Computed values

Q: What does HSE06 give for BiTl3Cl6 (P4_2/m)?
A: The calculated band gap is 3.52 eV.

Q: What does r2SCAN+rVV10 give for a (100)-oriented CrIn32Hg7Se24 surface (P1)?
A: The γ_surf is 0.45 J/m2.

Task: estimate the r²SCAN result for a (201)-oriented Nb2N3 surface (Pnma).
Answer: γ_surf 1.89 J/m2

Task: estimate the r2SCANh result for Ti5ThZn4O16 (Cm).
Answer: calculated minimum direct energy gap 3.43 eV, calculated Eg (with SOC) 3.20 eV, density 5.50 g/cc and energy relative to the most stable decomposition products 177 meV/atom

Q: What does HSE06 give for Bi3LaTe6 (P2_1/m)?
A: The calculated band gap is 1.14 eV.

Q: What does r2SCAN+rVV10 give for BaAg5 (P6/mmm)?
A: The volume per atom is 22.1 A^3/atom.
As measured, it has a volume of 22.42 Å³/atom (diffraction).

Q: What does r2SCAN+rVV10 give for Sc4SbS3 (P6_3/mmc)?
A: The elongation of the equilibrium crystal shape is 1.12, the flatness of the equilibrium crystal shape is 1, the average surface energy of the equilibrium crystal shape is 1.10 J/m2, the E_f of a 5 nm nanoparticle is -1.708 eV per atom and the Wulff shape sphericity Ψ is 0.95.

Task: estimate the derived from HSE06, and from the study of doping limits (r2SCAN, against HSE06's band edges) result for barium zirconate (P6_3/mmc).
Answer: energy span from the hole-doping limit to the electron-doping limit 3.50 eV